Computed values

Within LAK, Al4N2PSb (Amm2) is found to have a density of states within about 0.2 eV of the Fermi level of 0.235 states/eV per atom.
Within r2SCAN, Li2PbSnS2Se2 (P2) (+0.75% biaxial strain in the (001) plane) is found to have an energy relative to the unstrained cell of 0.374 meV/atom and a mean in-plane stress, positive in tension of 0.341 GPa.
CN6O (Pnma) was studied in r2SCAN+D3(BJ), where its lattice constant a equals 5.371 Å, its lattice constant b equals 5.507 Å, its lattice constant c equals 13.85 Å, its density equals 1.817 g/cm³, its mean distance to the nearest neighbour equals 1.180 Å and its shortest distance from O to its first shell of neighbours equals 1.217 Å. In the lab, CN6O (Pnma) shows a = 5.431, b = 5.797, c = 13.8 Å (150 K, diffraction, on the paper's own axes).
Within rev-vdW-DF2, ordered P4Se0.5S2.5 (C2/m) is found to have a volume of 18.8 Å³/atom.
Within r2SCAN, Cd6S2Se3Te (Cm) is found to have an electron effective mass of 0.11 m_e.
Within r2SCAN, Pt3Ir2Co5 (P3m1) ((0001) plane strained biaxially by +2.25%) (remark: doubtful) is found to have an energy relative to the unstrained cell of 17.30 meV/atom.
Within AM05, In3BN2P2 (P3m1) (at 6 GPa) is found to have a density of states within about 0.2 eV of the Fermi level of 0.102 states/eV per atom.
Ni2Pd4Cu3In3 (P3m1) (at 3 GPa) was studied in PET-OMat-S (machine-learned potential), where its volume equals 14.8 Å³/atom.